{"formula": "CsRbBr2F2", "sg": "I4mm", "xc": "optPBE-vdW", "lowest optical phonon at the zone centre (negative if imaginary) [cm⁻¹]": 34.95}
{"formula": "Ca2AgAs", "sg": "Fm-3m", "xc": "r2SCAN", "lowest optical phonon at the zone centre (negative if imaginary) [cm⁻¹]": 75.59}
{"formula": "Co3Al", "sg": "Fm-3m", "xc": "r2SCAN", "volume [Å³/atom]": 11.3}
{"formula": "VMoGe4", "sg": "C2/m", "xc": "MS-PBEl", "remark": "doubtful: it includes the strain energy of another functional's geometry", "formation energy [eV/atom]": -0.23}
{"formula": "Be2HgSSe2", "sg": "Cmc21", "xc": "r2SCAN", "theoretical band gap [eV]": 2.29}
{"formula": "Ba2ZnNAs", "sg": "P21/m", "xc": "PET-OMat-S (machine-learned potential)", "volume [Å³/atom]": 27.0}
{"formula": "Ca2Ga3Al", "sg": "Cm", "xc": "BEEF-vdW", "volume [Å³/atom]": 22.1}
{"formula": "BeZnGe2N4", "sg": "I-4", "xc": "PET-MAD-S 1.6+D3(BJ) (machine-learned potential)", "formation energy [eV/atom]": -0.60}
{"formula": "Sr2ZnO2Br2", "sg": "C2/m", "xc": "HSE06", "mean electron effective mass [m_e]": 0.36}
{"formula": "AuGaSe2", "sg": "P42/m", "case": "+1% biaxial strain in the (110) plane", "xc": "PET-OMat-S (machine-learned potential)", "volume [Å³/atom]": 34.9}
{"formula": "ZrSe2 (zirconium(IV) selenide)", "sg": "R-3m", "observed": "ZrSe2 (P-3m1): smallest direct gap 1.61 eV", "xc": "r2SCAN", "theoretical smallest direct gap [eV]": 1.388}
{"formula": "BaZrF6 (barium fluorozirconate)", "sg": "Cmme", "xc": "HSE06", "lowest optical phonon at the zone centre (negative if imaginary) [cm⁻¹]": 37.98}